First-principles data

Q: What does r²SCAN give for LiAuGe2Cl6 [Pa-3]?
A: The volume is 25.9 Å³ per atom.

Q: What does r²SCAN give for Sn2Ca5Ge2Te3 [P4/mmm, #123]?
A: The volume is 29.1 Å³ per atom.

Q: What does r2SCAN+rVV10 give for Cs4Te2Se3S [Pm, #6]?
A: The volume is 37.4 Å³ per atom.

Task: estimate the r²SCAN result for HgSiSb2 [I-42d, #122].
Answer: formation energy 0.11 eV per atom

Task: estimate the r2SCAN+rVV10 result for ScSbSe3 [P6_3/m, #176].
Answer: formation energy -1.10 eV per atom

Q: What does anisotropic Eliashberg theory in r2SCAN give for Nb5Ta2Hf [R3m, #160]?
A: The superconducting temperature by anisotropic Eliashberg theory in r2SCAN is 11.8 K.

Q: What does r²SCAN give for CdTi3C2 [R3m, #160]?
A: The density is 5.81 g/cm³, the cohesive energy is 5.83 eV/atom and the states at Fermi level is 0.319 per eV per atom.

Task: estimate the r2SCAN+rVV10 result for MgCdP4 [Pc].
Answer: bulk modulus 62 GPa

Task: estimate the r2SCAN+rVV10 result for HgTe [F-43m].
Answer: shear modulus 13 GPa and Young's modulus 36 GPa
As measured, HgTe (F-43m) has a shear modulus of 14.7 GPa and a Young's modulus of 39.4 GPa (290 K, Hill average from single-crystal stiffnesses).

Q: What does strained cells' levels (r2SCAN, without spin-orbit coupling) give for Ge2SbTe2 [R3m, #160] (temperature: 300, bands: hse06, carriers: electrons, doping: 19)?
A: The electrons' deformation potential is 3.1 eV.

Q: What does r²SCAN give for SnCs2P2 [Ibam, #72]?
A: The computed least direct gap is 1.96 eV.

Q: What does r²SCAN give for ZnAl2Zr7N11 [Cm]?
A: The states at Fermi level is 0.14 per eV per atom.

Task: estimate the r2SCAN+rVV10 result for Be2PN3 [Cmc2_1, #36].
Answer: magnetic moment 0.00 μB per atom

Q: What does optB86b-vdW give for Ti3Nb3W2O16 [C2]?
A: The volume is 11.2 Å³ per atom.

Task: estimate the r2SCAN with the coupling to phonons result for Pd3NiSi4 [P2_1/m, #11].
Answer: Sommerfeld coefficient γ in r2SCAN 6.65 mJ/(mol K²)

Task: estimate the AMSET without the carriers' screening of phonons (r2SCAN's bands fitted to HSE06's, with spin-orbit coupling) result for Ba2SrC4N2 [P21/c] (temperature: 900, bands: hse06, carriers: electrons, doping: 19).
Answer: Seebeck coefficient with 10¹⁹ electrons per cm³ at 900 K by AMSET -512 μV/K, peak power factor with electrons at 900 K by AMSET 5.2 μW/(cm K²), peak power factor with electrons at 900 K by AMSET along the best axis 7.2 μW/(cm K²), ratio of the best axis's peak power factor with electrons at 900 K by AMSET to the worst axis's at that doping 3.7 and peak figure of merit with electrons at 900 K for an assumed lattice 0.39

Task: estimate the r²SCAN result for the (331) surface plane of LuB12 [Fm-3m, #225].
Answer: work function 4.05 eV
Experimentally, LuB12 (phase not stated) has a work function of 4.3 eV (compact sample, effective value at 1900 K, thermionic emission).

Task: estimate the r2SCAN+rVV10 result for ThInKCl6 [P-62c, #190].
Answer: formation energy -2.19 eV per atom

Q: What does r2SCAN+U give for NiZn2SeO6 [C2/c, #15]?
A: The free path beyond which half of the heat is carried at 300 K by the Boltzmann equation in r2SCAN+U is 124.5 nm and the share of the heat-carrying phonons' scattering that is by four-phonon collisions at 300 K by the Boltzmann equation in r2SCAN+U is 5.6 %.

Q: What does r2SCANh give for Ti2PoO6 [P-1, #2]?
A: The formation energy is -2.61 eV per atom.

Q: What does r²SCAN give for the (010) surface plane of AlCdSiAs3 [Cc, #9]?
A: The surface energy is 0.63 J/m².

Q: What does r2SCAN, from the optical spectrum give for V2Ba2O5 [P4/mmm, #123]?
A: The plasma energy of the free electrons is 2.61 eV.

Task: estimate the r2SCAN with the coupling to phonons result for Tc5Si3 [P6_3/mcm, #193] (spin-orbit: if heavy).
Answer: Sommerfeld coefficient γ in r2SCAN, with any correction for spin-orbit coupling 18.45 mJ/(mol K²)

Q: What does perturbation theory (r2SCAN) give for Al2AuCuTe4 [I-4, #82] (temperature: 300, bands: hse06, carriers: electrons, doping: 19)?
A: The electronic permittivity, as AMSET was given it is 9.4.

Q: What does GGA-PBEsol give for Nb3SiC3 [P6_3/mmc, #194]?
A: The formation energy is -0.48 eV per atom.

Task: estimate the r2SCAN's bands fitted to HSE06's (with spin-orbit coupling) result for β-FeSi2.
Answer: band gap of the bands used, in HSE06 with spin-orbit coupling 1.60 eV

Q: What does r²SCAN give for the (010) surface of HgGa2GeP4 [Pmn21]?
A: The surface energy is 0.64 J/m².

Q: What does r²SCAN give for SiPF7 [P2_13, #198]?
A: The magnetic moment is 0.00 μB per atom.

Task: estimate the r2SCAN+rVV10 result for OF [C2].
Answer: formation energy -0.11 eV per atom

Q: What does r2SCAN, from the Fermi surface give for Mo3Sc4 [R-3, #148]?
A: The mean plasma frequency is 1.57 eV.

Q: What does r²SCAN give for Pb2Cs2O3 [I2_13, #199]?
A: The bulk modulus is 20 GPa.

Task: estimate the r²SCAN result for SnAu2Sb [P4/mmm, #123].
Answer: shear modulus 19 GPa and Young's modulus 53 GPa